Calculations on Pt2CuAl (P4/mmm) with optB88-vdW yield an energy of formation of -0.7 eV/atom.
With hybrid DFT (HSE06), we obtain for GeSi3 (P2/m) (-1.5% biaxial strain in (010), no Poisson relaxation) a mean distance to the nearest neighbour of 2.336 Å, a shortest distance from Si to its first shell of neighbours of 2.306 Å and a longest distance from Si to its first shell of neighbours of 2.383 Å.
With DFT (r2SCAN), we obtain for CuAuSn (I4/mmm) (+1% (001) biaxial strain) a lowest optical phonon at the zone centre (negative if imaginary) of 22.00 cm⁻¹.
Calculations on Fr2CsI3Cl6 (C2/m) with MS0 yield a mean electron mass of 1.01 m_e.
Calculations on Fr2S3 (Cmc2_1) with PET-MAD-S 1.6+D3(BJ) (machine-learned potential) yield an elastic Debye temperature of 118.4 K.
With r²SCAN+D3(BJ), we obtain for TiSn2Se6 (C2/m) (-1.2% uniaxial strain along [010]) a lowest optical phonon at the zone centre (negative if imaginary) of -113.7 cm⁻¹.
Calculations on SrPtZn2 (R-3m) with PET-OMat-S (machine-learned potential) (remark: without LO-TO splitting) yield a top optical phonon of 177 cm-1.
Calculations on Ta2TiW3 (Cmmm) with DFT-PBEsol yield a density of states within about 0.2 eV of the Fermi level of 1.009 states/eV per atom, a shear modulus (Hill average) of 74.48 GPa, a Young's modulus (Hill average) of 202.7 GPa, a Drude plasma energy (mean over directions) of 6.947 eV, a resistivity times mean free path, ρλ (mean over directions) of 6.293 10⁻¹⁶ Ω m² and a Poisson's ratio (Hill average) of 0.361.
With DFT-PBEsol, we obtain for Al2S3 (C2/m) a volume of 19 Å³/atom.
Calculations on CsK2Br3 (I4/mmm) with SevenNet-l3i5 (machine-learned potential) yield an elastic Debye temperature of 111.9 K.
With DD-r²SCANH, we obtain for α-GeSe (-1.5% (001) biaxial strain) a theoretical smallest direct gap of 1.411 eV. As measured, unstrained GeSe (Pnma) has a smallest direct gap of 1.15 eV (single crystal, room-temperature absorption).
Calculations on ZnTe (P6422) with SCAN yield a theoretical band gap of 0.7 eV. Experimentally, ZnTe (F-43m) has a band gap of 2.39 eV (2 K).